With r²SCAN, we obtain for Re$_{2}$Nb in P$\bar{3}$m1 an energy of formation of -0.07 eV per atom.

With LDA, we obtain for ordered W$_{0.5}$Mo$_{0.5}$Si$_{2}$ in Cmmm a volume of 13.2 Å³ per atom.

Calculations on Mg$_{2}$SrSb$_{2}$ in P$\bar{3}$m1 with PET-OMat-S+D3(BJ) (machine-learned potential) yield a volume of 29.4 Å³ per atom. In experiments on it, the volume is 29.96 Å³/atom (diffraction).

Calculations on fluorite CdF2 in Fm-3m (+0.75% biaxial strain in the (001) plane) with PBEsol yield an energy relative to the unstrained cell of 0.637 meV/atom and a mean in-plane stress, positive in tension of 1.480 GPa.

With PBEsol on HSE06 bands+SOC, we obtain for berndtite (SnS$_{2}$) in P$\bar{3}$m1 a hole mobility at 300 K (in the basal plane) of 5.933 cm²/(V s), a hole mobility at 300 K (along c) of 40.62 cm²/(V s), a hole mobility at 300 K (along the stress) of 5.933 cm²/(V s) and a hole mobility at 300 K (across the stress, on average) of 23.28 cm²/(V s).

With PBEsol, we obtain for AlTiN$_{2}$ in P$\bar{4}$m2 (remark: without LO-TO splitting) a top optical phonon of 658 cm⁻¹.

Calculations on ordered Sc$_{0.75}$Ga$_{0.25}$N in R$\bar{3}$m with LDA yield a volume of 10.5 Å³ per atom.

With PBEsol, we obtain for tetragonal YC$_{2}$ in I4/mmm a density of states within about 0.2 eV of the Fermi level of 0.249 states/eV per atom, a mean Fermi velocity of 9.505 10⁵ m/s, a Drude plasma energy (mean over directions) of 7.084 eV, a Drude plasma energy (in the basal plane) of 6.619 eV, a Drude plasma energy (along c) of 7.933 eV and a resistivity times mean free path, ρλ (mean over directions) of 10.13 10⁻¹⁶ Ω m².

Calculations on CuMo$_{3}$ in Pm$\bar{3}$m with PBEsol yield an electron-phonon coupling constant λ of 0.470 and an electrons' mean free path at 300 K of 7.423 nm.

With PET-OMAD-S (machine-learned potential), we obtain for A15 Mo3Si in Pm-3n a shear modulus (Hill average) of 136.8 GPa, a Young's modulus (Hill average) of 346.5 GPa, an elastic constant C11 of 486.6 GPa, an elastic constant C12 of 128.4 GPa, an elastic constant C44 of 114.1 GPa and a Poisson's ratio (Hill average) of 0.267. Experimentally, it has a Young's modulus of 294.2 GPa (293 K), a C11 of 505 GPa (single crystal, nanoindentation) and a C44 of 130 GPa (single crystal, nanoindentation).

With PBEsol, we obtain for AlBNP in P3m1 (under biaxial strain of +0.8% in the (0001) plane) a lowest optical phonon at the zone centre (negative if imaginary) of 177.0 cm⁻¹, a mean lattice thermal conductivity at 300 K of 178.9 W/(m K), a lattice thermal conductivity across the c axis at 300 K of 208.4 W/(m K), a lattice thermal conductivity along the c axis at 300 K of 119.8 W/(m K) and a mean lattice thermal conductivity at 300 K with a single isotope of each element of 182.8 W/(m K).

With PBE0, we obtain for α-MgH$_{2}$ in P4$_{2}$/mnm (under uniaxial strain of -1% in the [110] direction) a calculated smallest direct gap of 6.502 eV.

With LDA, we obtain for NaCl-type NaI a mean electron mass of 0.25 electron masses.

With MS2, we obtain for BaAuAs in P$\bar{6}$m2 a volume of 27.3 Å³ per atom.

Calculations on rock-salt AgBr in Fm-3m (at 6 GPa) with PBE yield a calculated smallest direct gap of 2.837 eV. When AgBr (phase not stated) at ambient pressure is measured, the smallest direct gap is 4.44 eV (4.2 K, exciton peak plus binding energy, optical absorption).

Calculations on Ta2CuAl in P4/mmm with PBE yield a volume of 16.0 Å³ per atom.

Calculations on ZnSiN2 in R-3m with PET-OMAD-S (machine-learned potential) yield a volume of 8.5 Å³ per atom.

With GW (G₀W₀@PBE), we obtain for Al$_{2}$GaScN$_{4}$ in I$\bar{4}$ a calculated smallest direct gap of 4.485 eV.

With AM05, we obtain for TlLuSe$_{2}$ in R$\bar{3}$m a volume of 27.5 Å³ per atom.

With revTPSS, we obtain for ordered InP$_{0.5}$Sb$_{0.5}$ in P$\bar{4}$m2 a volume of 30.3 Å³ per atom.

Calculations on YKS$_{2}$ in R$\bar{3}$m (under biaxial strain of -0.75% in the (0001) plane) with SevenNet-l3i5+D3(BJ) (machine-learned potential) yield a volume of 25.0 Å³ per atom. When unstrained YKS2 (R-3m) is measured, the volume is 25.54 Å³/atom (293 K, diffraction).

With PBEsol, we obtain for rutile GeO2 in P42/mnm (+3% biaxial strain in the (001) plane) a transverse speed of sound in a polycrystal of 4.473 km/s and an elastic Debye temperature of 688.1 K. Experiment gives unstrained GeO2 (rutile, P42/mnm) a transverse speed of sound of 4.902 km/s (293 K, Hill average of single-crystal elastic constants, ultrasonic pulse). Experiment gives unstrained GeO2 (tetragonal, P42/mnm) a Debye temperature of 870 K.

Calculations on PtNa$_{2}$H$_{4}$ in I4/mmm (under biaxial strain of +2% in the (001) plane) with PBEsol yield an elastic constant C33 of 44.67 GPa, an elastic constant C44 of 9.27 GPa, an energy relative to the unstrained cell of 1.387 meV/atom, a mean in-plane stress, positive in tension of 1.027 GPa, a Poisson's ratio (Hill average) of 0.261 and a longitudinal speed of sound in a polycrystal of 2.967 km/s.

With PET-OMAD-S (machine-learned potential), we obtain for InBSb$_{2}$ in P$\bar{4}$m2 a bulk modulus of 62 GPa.

With PBEsol, we obtain for hexagonal close-packed Mg a volume of 22.5 Å³ per atom. When it is measured, the volume is 23.24 Å³/atom (diffraction).

Calculations on Ru$_{3}$Ta$_{2}$Ti in P4/mmm with LDA yield a calculated band gap of 0.00 eV.

Calculations on rutile-type SiO$_{2}$ (+2% strain along the [100] axis, no transverse cell relaxation) with RPBE+D3 yield an energy relative to the unstrained cell of 3.429 meV/atom and a uniaxial stress, positive in tension of 7.429 GPa.

With TPSS, we obtain for ZnBa$_{2}$N$_{2}$ in I4/mmm a hole mass (harmonic mean over directions) of 0.689 m_e.

Calculations on CuCo$_{2}$Nb in P4/mmm with PBEsol yield an elastic constant C13 of 142.1 GPa, an elastic constant C33 of 373.1 GPa, an elastic constant C44 of 82.43 GPa, a Drude plasma energy (mean over directions) of 2.634 eV, a Drude plasma energy (in the basal plane) of 2.669 eV and a Drude plasma energy (along c) of 2.562 eV.

With PBE, we obtain for SiTaC$_{2}$ in R$\bar{3}$m a density of states within about 0.2 eV of the Fermi level of 0.264 states/eV per atom and a mean Fermi velocity of 6.557 10⁵ m/s.

Calculations on IrWTa$_{2}$ in P4/mmm with PBEsol (remark: doubtful) yield a mean Fermi velocity of 4.457 10⁵ m/s.

Calculations on CuRh in P3m1 with LDA yield a density of states within about 0.2 eV of the Fermi level of 1.002 states/eV per atom and a mean Fermi velocity of 3.533 10⁵ m/s.